First-principles data

GGA-PBEsol gives Ni2Pt2GeSi3 (Pm, No. 6) (remark: doubtful: it includes the strain energy of another functional's geometry) an enthalpy of formation of -0.6 eV per atom.
GGA-PBE predicts that gallium orthovanadate (Cmmm, No. 65) has an average electron effective mass of 0.70 m₀.
SevenNet-l3i5 (machine-learned potential) gives InGa4AlSb6 (P3m1, No. 156) an elastic stiffness constant C44 of 13.83 GPa, a polycrystalline Poisson's ratio ν (Hill average) of 0.289, an empirical Vickers hardness estimate of 2.462 GPa, a longitudinal sound velocity v_l (polycrystalline) of 3.275 km/s, a polycrystalline transverse sound velocity of 1.784 km/s and a Θ_D (elastic) of 188.4 K.
AM05 predicts that alpha-Sn (Fd-3m) has a bulk modulus of 40 GPa. In experiments on it, the bulk modulus is 43 GPa (diamond cubic (alpha)).
GGA-PBEsol gives Cu3In (Pm-3m, No. 221) (lattice parameters set to Ag3In values) (remark: without LO-TO splitting) a top zone-centre optical mode of 98 cm^-1.
SevenNet-l3i5 (machine-learned potential) gives AgPdMn2As2 (P-4m2, No. 115) (remark: not the ground state) a bulk modulus of 89 GPa.
HSE06@PBE predicts that In6P5As (C222, No. 21) (ε_biax = -0.8% in the (001) plane) has a calculated minimum direct band gap of 0.882 eV.
GGA-PBEsol predicts that Hf2V3N5 (R-3m, No. 166) (ε_biax = -0.8% in the (0001) plane) (remark: doubtful) has a strain energy per atom of 1.846 meV/atom.